Calculations on CaMg7Si8O24 (space group P1, No. 1) with HSE06 yield a computed minimum direct band gap of 6.72 eV and a computed band gap with SOC of 6.72 eV. With HSE06, we obtain for CrVAsO6 (space group P42nm) a computed minimum direct band gap of 2.55 eV. Calculations on C26H36N4O8Zn (space group P-1, No. 2) with r²SCAN+rVV10 yield a computed minimum direct band gap of 3.24 eV. Calculations on AgCuBr4 (space group C2/c, No. 15) with r²SCAN+U+rVV10 yield a computed minimum direct band gap of 0.32 eV. Calculations on C12H12Br2CdN2 (space group C2/c, No. 15) with HSE06 yield a computed minimum direct band gap of 3.46 eV and a computed band gap with SOC of 3.42 eV. With HSE06, we obtain for NaH2SeI (space group Pmma, No. 51) a computed minimum direct band gap of 4.58 eV, a computed band gap with SOC of 4.30 eV and a computed direct band gap with SOC of 4.33 eV. Calculations on MgSO4 (space group F-43m, No. 216) with HSE06 yield a computed minimum direct band gap of 7.06 eV and a computed band gap with SOC of 7.05 eV. With HSE06, we obtain for MgCrSF5 (space group P-1, No. 2) a computed minimum direct band gap of 2.15 eV. Calculations on Pm3MgAlS7 (space group P63) with HSE06 (remark: 4f levels left out) yield a computed minimum direct band gap of 3.74 eV. Calculations on AgIn2AsSe2 (space group I-4m2, No. 119) with HSE06 yield a computed minimum direct band gap of 0.54 eV, a computed band gap with SOC of 0.45 eV and a computed direct band gap with SOC of 0.45 eV. Calculations on Fr4CrTe4 (space group I-42m, No. 121) with HSE06 yield a computed minimum direct band gap of 1.25 eV and a computed band gap with SOC of 1.09 eV. Calculations on SrZrO3 (space group C2/m, No. 12) with r2SCAN yield a computed minimum direct band gap of 4.37 eV. Calculations on Ba5PdSe4 (space group I4/mmm, No. 139) with HSE06 yield a computed minimum direct band gap of 0.72 eV and a computed band gap with SOC of 0.72 eV. Calculations on C14H11EuN2O11 (space group P-1, No. 2) with HSE06 yield a computed minimum direct band gap of 2.87 eV. Calculations on C8H9N3O2 (space group P-1, No. 2) with r²SCAN+rVV10 yield a computed minimum direct band gap of 3.61 eV. Calculations on Mg3NiCl8 (space group R-3m, No. 166) with HSE06 yield a computed minimum direct band gap of 4.51 eV. Calculations on Cu2O (space group Fd-3m) with HSE06 yield a computed minimum direct band gap of 2.65 eV and a computed band gap with SOC of 2.57 eV. Experimentally, Cu2O (Pn-3m) has a band gap of 2.2 eV (0 K). Experimentally, Cu2O (cuprite, Pn-3m) has a band gap of 2.17 eV. With HSE06, we obtain for orthorhombic BiF3 a computed minimum direct band gap of 6.28 eV, a computed band gap with SOC of 5.03 eV and a computed direct band gap with SOC of 5.14 eV. With HSE06, we obtain for C18H16O4S2 (space group P-1, No. 2) a computed minimum direct band gap of 1.75 eV and a computed band gap with SOC of 1.63 eV. Calculations on AgMnCl5 (space group Cc, No. 9) with r²SCAN+U+rVV10 yield a computed minimum direct band gap of 0.60 eV. With GW (G0W0 from r²SCAN), we obtain for CdZnTe2 (space group I-42d, No. 122) a computed minimum direct band gap of 2.08 eV, a Z_VBM of 0.78, a quasiparticle renormalization factor Z at the CBM of 0.80, a computed band gap with SOC of 1.83 eV and a computed direct band gap with SOC of 1.83 eV. Calculations on HfZr2Au4Sn4 (space group I-42m, No. 121) with r2SCAN yield a computed minimum direct band gap of 0.99 eV and a computed band gap with SOC of 0.43 eV. Calculations on K2Mn3Br8 (space group C2/m, No. 12) with HSE06 yield a computed minimum direct band gap of 4.64 eV. With r2SCAN, we obtain for Bi3(O2)(PO4)3 (space group C2, No. 5) a computed minimum direct band gap of 3.19 eV and a computed band gap with SOC of 2.99 eV.